First-principles data

When CsTlF2 (Amm2) (at the lattice parameters of RbTlF2) is calculated with DFT-LDA, the calculated band gap is 2.44 eV. We ran r2SCAN+D3(BJ) on C16H16N2Te4 (P-1) (remark: doubtful) and found that its mean electron effective mass is 2.79 m_e. When Ga5Al3TeSe7 (P3m1) ((0001) in-plane biaxial strain of -1.5%) is calculated with HSE06+D3, the calculated band gap is 0.96 eV. When PbInAsSe (R3m) (at the lattice parameters of CdInAsSe) is calculated with hybrid DFT (HSE06), the calculated band gap is 0.00 eV. When Hf6CoS2 (P-62m) is calculated with PET-OMat-S (machine-learned potential), the lowest optical phonon at the zone centre (negative if imaginary) is 68.00 cm⁻¹. We ran hybrid DFT (HSE06) on NaBa4Ta3O12 (Im-3m) and found that its calculated smallest direct gap is 4.694 eV. We ran DFT-LDA on AgAu5Ga2Bi2 (P3m1) and found that its density of states within about 0.2 eV of the Fermi level is 0.371 states/eV per atom. When Sr2CaIrS6 (P21/c) is calculated with PET-OMat-S (machine-learned potential), the shear modulus (Hill average) is 19.26 GPa, the Young's modulus (Hill average) is 51.18 GPa, the Poisson's ratio (Hill average) is 0.329, the longitudinal speed of sound in a polycrystal is 4.175 km/s, the transverse speed of sound in a polycrystal is 2.109 km/s and the elastic Debye temperature is 247.5 K. When SnTe2 (Fd-3m) is calculated with SevenNet-l3i5 (machine-learned potential), the volume is 35.5 Å³/atom. When C18H4Cl4As4S4 (P-1) (at 2 GPa) is calculated with HSE06+D3(BJ), the calculated band gap is 1.46 eV. We ran SevenNet-l3i5 (machine-learned potential) on Heusler Ni2CuSn and found that its volume is 13.3 Å³/atom. As measured, it has a volume of 13.05 Å³/atom (diffraction). When CoAu2CuSn2 (C2/m) is calculated with DFT (r2SCAN), the density of states within about 0.4 eV of the Fermi level is 0.554 states/eV per atom and the largest spin moment on one atom is 1.447 μB. We ran PET-OMAD-S (machine-learned potential) on Cs6RbKAg4P4 (Cm) and found that its lowest optical phonon at the zone centre (negative if imaginary) is 38.54 cm⁻¹. We ran DFT-LDA on C5FeO5 (C2/c) (at 2 GPa) (remark: doubtful) and found that its hole mass (harmonic mean over directions) is 5.662 m_e. We ran MACE-MPA-0 (machine-learned potential) on Sr2Cu2SiGe5 (Amm2) and found that its volume is 20.3 Å³/atom. We ran DFT (r2SCAN) on BaRh2S6 (P-31m) and found that its formation energy is -0.61 eV/atom. We ran DFT (r2SCAN) on TaMo3 (Immm) (uniaxial [001] strain of -2%) and found that its density of states within about 0.2 eV of the Fermi level is 0.435 states/eV per atom, its mean Fermi velocity is 7.772 10⁵ m/s, its energy relative to the unstrained cell is 5.958 meV/atom and its uniaxial stress, positive in tension is -5.832 GPa. When Rb2CdPbTe4 (P4/nbm) is calculated with DFT (r2SCAN), the energy relative to the I-42m order is 3.968 meV/atom. When MnFe2In3 (P4/mmm) is calculated with PET-OMat-S (machine-learned potential) (remark: not the ground state), the lowest optical phonon at the zone centre (negative if imaginary) is 65.64 cm⁻¹. We ran DFT (PBEsol) on alpha-Y2Si2O7 (uniaxial [001] strain of +1%) and found that its energy relative to the unstrained cell is 0.531 meV/atom and its uniaxial stress, positive in tension is 1.428 GPa. When NaBrF2 (R-3m) is calculated with hybrid DFT (HSE06), the calculated band gap is 3.28 eV. When Ga2AlAs3 (I-4m2) (+2.4% biaxial strain in the (001) plane) is calculated with GFN1-xTB (tight binding), the lowest optical phonon at the zone centre (negative if imaginary) is 61.83 cm⁻¹. We ran PET-MAD-S 1.6+D3(BJ) (machine-learned potential) on C2H4Bi4 (Cc) and found that its lowest optical phonon at the zone centre (negative if imaginary) is 15.88 cm⁻¹. When V3WSi2C6 (P3m1) (on the lattice of Nb3WSi2C6) is calculated with BEEF-vdW, the density of states within about 0.4 eV of the Fermi level is 0.647 states/eV per atom. We ran hybrid DFT (HSE06) on BaF2 (P4/nmm) (-0.5% uniaxial strain along [110]) and found that its mean transverse strain is 0.167 %. When Sr2IrH5 (I4mm) is calculated with DFT (r2SCAN), the lattice constant a is 5.330 Å, the lattice constant c is 7.838 Å, the density is 5.556 g/cm³ and the mean distance to the nearest neighbour is 1.942 Å. Measurements on Sr2IrH5 (fluorite-type metal lattice, Fm-3m) find a density of 5.46 g/cm³. When Ti2N2Te (P-3m1) is calculated with DFT (PBEsol) (remark: without LO-TO splitting), the highest zone-center phonon frequency is 583 cm-1. When Mo3CAs (Cmcm) ((001) in-plane biaxial strain of +0.5%) is calculated with DFT (PBEsol), the volume is 13.4 Å³/atom. When MgSc2SiO6 (R-3) is calculated with SevenNet-0 (machine-learned potential), the bulk modulus is 164 GPa. We ran mBEEF on WSnS2Se2 (P-3m1) and found that its density of states within about 0.2 eV of the Fermi level is 0.276 states/eV per atom. We ran DFT (PBEsol) on Ga2AlSb2P (Imm2) (remark: doubtful) and found that its mean electronic relative permittivity is 14.11 and its long-wavelength refractive index (mean over directions) is 3.757. When LuHI2 (P63/mmc) (uniaxial [11-20] strain of +0.8%) is calculated with rev-vdW-DF2, the energy relative to the unstrained cell is 0.379 meV/atom and the uniaxial stress, positive in tension is 0.625 GPa.